DFT results

compound; space group; system; lab value; theory; result
Ba2Au3Sn; Imm2; 119Sn Mössbauer spectrum; -; r²SCAN; "isomer shift against CaSnO3 or SnO2 (Sn) 1.98 mm/s; quadrupole splitting (Sn) 0.55 mm/s; field gradient Vzz (Sn) -6.37 ×10²¹ V/m²; field gradient's asymmetry (Sn) 0.52"
Ba3Cu2O4Cl2; Pmma, orthorhombic; -; volume = 18.88 Å³/atom (diffraction); r²SCAN; volume 19 Å³ per atom
IrSbS; P21/c, monoclinic; -; -; r²SCAN; "gap slope with pressure 19.5 meV/GPa; calculated gap slope with log volume -2.87 eV; calculated least direct gap slope with log volume -2.70 eV; hydrostatic bulk modulus 147 GPa"
NaRuO2F2; P21/c; -; -; r²SCAN; "Neel temperature 303 K; mean field temperature 797 K; Curie Weiss temperature -873 K; magnon bandwidth 234 meV; fastest magnon speed 70 km/s"
CaPdPtGa2; P4/nmm, tetragonal; -; -; r²SCAN; "quadrupole coupling size (Pd) 80.6 MHz; highest NQR line (Pd) 24.2 MHz"
ZnAu2(CN)8·8H2O; P-1, triclinic; -; -; r2SCAN+rVV10; "electrons per atom (filled shells, O 2p) 5.0; band centre from the valence band top (filled shells, O 2p) -3.19 eV; electrons per atom (filled shells, N 2p) 3.6; band centre from the valence band top (filled shells, N 2p) -2.39 eV; electrons per atom (filled shells, H 1s) 0.4; band centre from the valence band top (filled shells, H 1s) -6.30 eV"
La2MgPtO6; R-3; -; -; r²SCAN; cohesive energy with spin-orbit coupling 5.91 eV/atom
K3NaTe4; Immm, orthorhombic; -; -; r2SCAN+rVV10; "hole mass (along b) 0.76 m_e; hole mass (along a) 0.83 m_e; hole mass (along c) 3.0 m_e"